| crystal | space group | case | method | remark | result | expt. |
|---|---|---|---|---|---|---|
| GeSi₆C | P3m1, trigonal | +1.5% (0001) biaxial strain | HSE06 | - | calculated bandgap 0.00 eV | - |
| L12 TaRh₃ | Pm3̄m, cubic | - | WC | - | V/N 14.3 Å^3/atom | volume 14.38 Å³/atom (diffraction) |
| TiFeIrZn | F4̄3m, cubic | - | LDA | - | electronic density of states near the Fermi level (within about 0.2 eV) 0.932 states/eV per atom; average Fermi velocity 2.305 10⁵ m/s; degree of spin polarisation around EF -66.19 %; arithmetic mean of the Voigt and Reuss shear moduli 87.19 GPa; polycrystalline Young's modulus (Hill) 232.9 GPa; elastic stiffness coefficient c11 307.9 GPa | - |
| Zn₃STe₂ | Imm2, orthorhombic | - | HISS | - | calculated bandgap 2.44 eV | - |
| CaZnIn | C2/m | - | HSE06 | - | electronic density of states near the Fermi level (within about 0.2 eV) 0.319 states/eV per atom | - |
| ZrTiSn2C4 | P3m1 | - | HSE06 | - | calculated minimum direct energy gap 2.101 eV; reciprocal of the direction-averaged inverse hole effective mass 0.472 m0 | - |
| Ta₃Fe₃Ni₃AlGa₂ | Imm2, orthorhombic | - | HSE06 | - | magnetic moment 0.50 μB/atom | - |
| Ga₂CO | I4̄2d, tetragonal | - | SevenNet-0 (machine-learned potential) | - | bulk modulus B 134 GPa | - |
| Mg₄IrPdGe₂ | P6̄m2, hexagonal | - | PBEsol | - | lowest optical-branch frequency at the BZ center (negative for an imaginary mode) 76.23 cm⁻¹; phonon contribution to the basal-plane electrical resistivity at 300 K 7.176 μΩ-cm; electron-phonon coupling constant λ 0.192; electron MFP at 300 K 19.81 nm | - |
| Cu2CdGeSSe3 | Cm | at 2 GPa | r2SCAN | - | a 7.986 Å; unit-cell edge length b 8.009 Å; length of lattice vector c 6.691 Å; ρ 5.585 g cm⁻³; mean distance to the closest neighbouring atom 2.335 Å; minimum first-shell coordination distance d_min of S 2.245 Å | - |
| NiCo₂Si₂ | P3m1, trigonal | cell parameters taken from NiCo₂Ge₂ | r2SCAN | - | bulk resistivity × MFP, c direction 18.99 10⁻¹⁶ Ω m² | - |
| SrAlF6 | Fm-3m | - | r2SCAN | - | V/N 18.6 Å^3/atom | - |
| chalcopyrite ZnSiSb₂ | - | +0.5% (100) biaxial strain | r2SCAN | without LO-TO splitting | highest Γ-point phonon frequency 339 cm⁻¹ | - |
| TlGaF₄ | P4/mmm, tetragonal | - | PBEsol | - | lowest optical-branch frequency at the BZ center (negative for an imaginary mode) -36.71 cm⁻¹ | - |
| Be₂Mg₂STe₃ | Pmm2, orthorhombic | - | BLYP+D4 | without LO-TO splitting | highest Γ-point phonon frequency 503 cm⁻¹ | - |
| CsYS2O8 | P-3m1 | - | r2SCAN | - | ρ 3.096 g cm⁻³; mean distance to the closest neighbouring atom 1.686 Å; a 5.466 Å; length of lattice vector c 8.580 Å; ⟨d⟩ from the Y site to its 6 NNs 2.226 Å | - |